Computed values

HSE06+D3 run on rhombohedral Te2Se (#160) finished: static dielectric constant = 138.6
HSE06+D3 run on tetragonal AuBTe2 (#122) finished: static dielectric constant = 13.8
r²SCAN+rVV10 run on KVCl6 (C2/c) finished: static dielectric constant = 15.6
PBEsol+U run on rhombohedral Ba3BiFeTi3O12 (#160) finished: static dielectric constant = 41.0
r²SCAN run on orthorhombic CsRbHfWO3(BO3)2 (#33) finished: static dielectric constant = 25.8
HSE06+D3 run on zinc-blende GaP finished: static dielectric constant = 10.7; vs experiment: static permittivity 11.1 (cubic)
HSEsol run on SnTa2MoSe3S3 (P63) finished: static dielectric constant = 21.0
PBEsol+U run on monoclinic MnZrF6·5H2O (#5) finished: static dielectric constant = 6.9
HSE06+D3 run on hexagonal BSF (#186) finished: static dielectric constant = 4.9
r²SCAN run on tetragonal ZrTiO4 (#88) finished: static dielectric constant = 29.9; vs experiment: ZrTiO4 (Pbcn): static permittivity 42
HSE06 run on Hf3Ti7O20 (P2/c) finished: static dielectric constant = 60.5
r²SCAN0 run on triclinic K2Hf3O6(O2) (#2) finished: static dielectric constant = 11.3
r²SCAN+U run on orthorhombic Ba6Sr4Mg2Ga2OsTa2W3O30 (#71) finished: static dielectric constant = 30.9
r²SCAN+D4 run on monoclinic ZrO(SeO3) (#11) finished: static dielectric constant = 17.6
r²SCAN, with HSE06's ε∞ run on Gd2Ge2O7 (Fd-3m) finished: static dielectric constant = 17.5
r²SCANh run on triclinic Al11O15N (#1) finished: static dielectric constant = 8.7
r²SCAN run on trigonal BaZnO2 (#152) finished: static dielectric constant = 13.6
r²SCANh run on BiInO3 (Pna21) finished: static dielectric constant = 53.6; vs experiment: BiInO3 (Pnma): static permittivity 45 (film, impedance analyser)
r²SCAN run on La2YTa3O12 (C2/c) finished: static dielectric constant = 21.3
HSE06 run on Ca3Mg2O2N2 (R-3m) finished: static dielectric constant = 15.3
r²SCANh run on trigonal BaZrSb2O6 (#164) finished: static dielectric constant = 10.5
r²SCANh run on monoclinic InAlTe3 (#9) finished: static dielectric constant = 10.6
HSE06 run on triclinic KCN3 (#1) finished: static dielectric constant = 5.0
r²SCANh run on cubic SiC (#205) finished: static dielectric constant = 13.8; vs experiment: SiC (phase not stated): static permittivity 9.72 (300 K)